Within rev-vdW-DF2, a nanosheet of GeSb₂Se₄ (+2.4% biaxial strain in its plane) is found to have a strain energy per atom of 7.261 meV atom⁻¹ and a mean in-plane stress (σ_xx + σ_yy)/2 (negative in compression) of 2.476 N/m.
In2AsP (P3m1) was studied in B3PW91, where its calculated smallest valence-to-conduction band gap at the same k-point equals 1.000 eV.
Within DFT-PBEsol, Ni₂GeSi (Pmm2) (+2% biaxial strain in the (001) plane) is found to have a longest Ni–neighbour distance in the first coordination sphere of 2.724 Å and a perpendicular strain ε_⊥ along the (001) normal of -1.365 %.
Al₄ZnMgO₈ (F4̄3m) was studied in PW91, where its average volume per atom equals 9.8 Å³/atom.
Within PBE+D3(BJ), AlInN₂ (P3m1) (+1% biaxial strain in the (0001) plane) is found to have a calculated smallest valence-to-conduction band gap at the same k-point of 1.049 eV. When Al0.5In0.5N (alloy, wurtzite, P63mc) is measured, the optical gap is 2.56 eV (film, sputtered on sapphire, degenerate n-type 10^20-10^21 cm-3, Burstein-Moss shifted).
Within DFT-PBE, VTaSe₅ (I4mm) is found to have a N(E) within ~0.2 eV of E_F of 0.543 states/eV per atom and a spin polarisation near the Fermi level of 51.37 %.
GaScMgO₄ (R3m) (+1.5% uniaxial strain along [0001]) was studied in DFT (LDA), where its average volume per atom equals 11.1 Å³/atom.
Within DFT-r2SCAN, Ni₃IrSi₄ (Pm) (+1.5% biaxial strain in the (010) plane) is found to have a N(E) within ~0.2 eV of E_F of 0.255 states/eV per atom, a strain energy per atom of 2.522 meV atom⁻¹ and an average in-plane stress (tensile positive) of 2.143 GPa.
AsGaY2N4 (Pm) was studied in DFT-PBEsol, where its ⟨d⟩ from the Y site to its 4 NNs equals 2.260 Å.
Fe₂O₃ (R3̄c) (-1.5% biaxial strain in the (0001) plane) was studied in rigid-ion Morse (force field), where its strain energy per atom equals 5.514 meV atom⁻¹ and its average in-plane stress (tensile positive) equals -6.290 GPa.
Within DFT (LDA), BiBaLi (P6̄m2) is found to have a m_e* of 0.07 m0.
In₄SbAs₃ (P4̄3m) was studied in DFT-PBEsol, where its average volume per atom equals 30.5 Å³/atom.
Within PET-OMAD-S (machine-learned potential), SnGe4Si (C2) (remark: without LO-TO splitting) is found to have a highest phonon wavenumber at q = 0 (without LO–TO splitting) of 357 cm^-1.
Within SCAN, SnGeSTe (R3m) (+2.25% shear strain between [1-100] and [0001]) is found to have a m_e* of 0.18 m0.
HgMnS2 (P3m1) (on the lattice of HgZnS2) was studied in DFT-PBE, where its net spin moment equals 1.25 μ_B/atom.
Within r2SCAN+D3(BJ), Zr₂HfS₃Se₃ (P3m1) (-4.5% uniaxial strain along [11-20]) is found to have an average volume per atom of 23.2 Å³/atom.
Within DFT-r2SCAN, HfCs₂PCl (P6̄m2) is found to have a density ρ of 4.236 g cm⁻³, a mean nearest-neighbour distance of 3.070 Å, a lattice parameter a of 4.414 Å, a unit-cell parameter c of 11.87 Å and a ⟨d⟩ from the Hf site to its 3 NNs of 2.548 Å.
BaPbO3 (Imma) was studied in DFT-PBEsol (remark: doubtful: the gap is so narrow that the bands may be inverted), where its reciprocal of the direction-averaged inverse hole effective mass equals 1.619 m0.
Within DFT-PBEsol, AlGa₃PAs₃ (Cm) (+0.8% biaxial strain in the (010) plane) is found to have a m_e* of 0.07 m0.
Within r2SCAN+rVV10, AgLaNb2O7 (I-4m2) (at 2.5 GPa) is found to have an average volume per atom of 14.2 Å³/atom. Measurements on AgLaNb2O7 (I41/acd) at ambient pressure find a volume of 14.63 Å³/atom (diffraction).
rhombohedral BaTiO3 (R3m) (-2% uniaxial strain along [0001]) was studied in PBEsol+U, where its calculated bandgap energy equals 2.67 eV. Experimentally, BaTiO3 (P4mm) has a band gap of 3.1 eV (undoped, approximate).
CaBaF₄ (R3̄m) (+0.75% biaxial strain in the (11-20) plane) was studied in DFT-PBEsol, where its unit-cell parameter c equals 20.11 Å, its density ρ equals 4.258 g cm⁻³, its mean nearest-neighbour distance equals 2.410 Å, its minimum distance from Ba to its nearest neighbors equals 2.598 Å, its longest Ba–neighbour distance in the first coordination sphere equals 2.674 Å and its perpendicular strain ε_⊥ along the (112̄0) normal equals -0.902 %.
VSi₂C₂Sn (P3m1) was studied in DFT-PBE (remark: doubtful), where its spin polarisation near the Fermi level equals 64.01 %.
Hf3Zr4N7 (C2/m) was studied in DFT-PBE, where its lattice parameter a equals 10.72 Å, its lattice parameter b equals 3.230 Å, its unit-cell parameter c equals 9.695 Å, its density ρ equals 9.923 g cm⁻³, its mean nearest-neighbour distance equals 2.265 Å and its cell angle beta (conventional cell) equals 95.63 °.
Within DFT-r2SCAN, Mo₃NbN₄ (P6̄m2) (-2% biaxial strain in the (10-10) plane) is found to have a N(E) within ~0.2 eV of E_F of 0.320 states/eV per atom, a strain energy per atom of 20.18 meV atom⁻¹ and an average in-plane stress (tensile positive) of -16.06 GPa.
Within DFT-PBEsol, NiFeSi₂ (Pmn2₁) (-3% biaxial strain in the (001) plane) is found to have a lattice parameter a of 2.841 Å, a lattice parameter b of 5.139 Å, a unit-cell parameter c of 6.131 Å, a density ρ of 6.333 g cm⁻³, a mean nearest-neighbour distance of 2.246 Å and a minimum distance from Si to its nearest neighbors of 2.233 Å.
MoNb (Cmmm) was studied in DFT-PBEsol, where its average volume per atom equals 16.2 Å³/atom.
RuTiSr₂O₆ (P4/mmm) (+1.5% shear strain between [100] and [001]) was studied in DFT-PBE, where its N(E) within ~0.2 eV of E_F equals 0.351 states/eV per atom, its spin polarisation near the Fermi level equals 21.79 %, its maximum local spin moment equals 0.483 Bohr magnetons, its strain energy per atom equals 0.727 meV atom⁻¹ and its shear stress equals 1.262 GPa.
Within DFT-r2SCAN, ReNbS₄ (P6̄m2) is found to have a net spin moment of 0.09 μ_B/atom.
Rb2SnO2 (P212121) (-1% biaxial strain in the (001) plane) was studied in PBE0@PBE, where its calculated smallest valence-to-conduction band gap at the same k-point equals 3.833 eV.
Within PET-OMat-S (machine-learned potential), monoclinic AlGaO₃ (C2/m) is found to have an average volume per atom of 10.4 Å³/atom.
CuAl₃S₃Te₂ (P6̄2m) (on the lattice of Sc3CuS3Te2) was studied in DFT-PBE, where its mean nearest-neighbour distance equals 2.442 Å and its ⟨d⟩ from the Al site to its 2 NNs equals 2.372 Å.